First-principles data

| crystal | symmetry | system | expt. | method | remark | static relative permittivity |
|---|---|---|---|---|---|---|
| MgCd₃S₂Te₂ | Fmm2 | - | - | DFT-r2SCAN | - | 9.4 |
| Zn₂SiO₄ | Pbam | - | Zn2SiO4 (willemite, R-3): static permittivity = 6.6 (ceramic, microwave frequency) | DFT-PBEsol | - | 16.8 |
| hexagonal BaBr2 | P-62m | -3% uniaxial strain along [1-100] | - | DFT-r2SCAN | - | 11.3 |
| CaCdOS | P6₃mc | - | - | SG4 | - | 11.4 |
| Cs₂SbOF₅ | I4mm | - | - | DFT-r2SCAN | - | 5.5 |
| AgAlO₂ | P6₃/mmc | (112̄0) in-plane biaxial strain of -1.5% | - | DFT-PBEsol | - | 10.7 |
| NaScBi₂O₆ | R3 | (0001) in-plane biaxial strain of +1.5% | - | r2SCAN+D3(BJ) | doubtful | 22.6 |
| cristobalite-type GeO₂ | P4₁2₁2 | +2.25% strain applied along the [100] axis | unstrained GeO2 (phase not stated): static permittivity = 7.44 (in the basal plane, 298 K, infrared) | r2SCAN+D3(BJ)-ATM | - | 5.4 |
| LaPO₃ | R3m | - | - | DFT-PBEsol | - | 11.8 |
| BaTi₂O₅ | Pmmn | - | BaTi2O5 (C2): static permittivity = 163 (ceramic, 213 K, at 1 MHz) | DFT-PBEsol | - | 12.1 |
| SrInGaSnO₆ | R3 | - | - | DFT-PBEsol | - | 13.5 |
| LaIrH₆ | R3̄m | (112̄0) in-plane biaxial strain of +2.4% | - | DFT-PBEsol | - | 31.9 |
| AcSBr | P4/nmm | - | - | DFT-r2SCAN | - | 12.0 |
| rocksalt BaSe | - | - | static permittivity = 10.7 | DFT-PBEsol | - | 13.7 |
| KNa2AuSe2 | Pnnm | - | - | DFT-r2SCAN | - | 9.8 |
| MgCdZn₃S₅ | R3m | - | - | DFT-PBEsol | - | 8.8 |